{"formula": "W6SeS3", "sg": "Amm2, No. 38", "xc": "GFN1-xTB (tight binding)", "near-Fermi-level density of states (DOS, window half-width ≈ 0.2 eV) [states/eV per atom]": 0.672}
{"formula": "V2Nb2Si4As3P", "sg": "I4mm, No. 107", "xc": "PET-OMat-S (machine-learned potential)", "G_H [GPa]": 105.4, "E_VRH [GPa]": 257.8, "C11 [GPa]": 334.2, "C12 [GPa]": 48.04, "C13 [GPa]": 81.51, "C33 [GPa]": 303.4}
{"formula": "Al3In4N6Sb", "sg": "R3m, No. 160", "xc": "DFT (PBEsol)", "remark": "doubtful", "near-Fermi-level density of states (DOS, window half-width ≈ 0.4 eV) [states/eV per atom]": 0.107}
{"formula": "Zr5Te4", "sg": "I4/m, No. 87", "case": "-4.5% biaxial strain in the (001) plane", "xc": "CHGNet 0.3.0 (machine-learned potential)", "V/N [Å3/atom]": 25, "expt.": "unstrained Zr5Te4 (I4/m): volume = 24.74 Å³/atom (293 K, diffraction)"}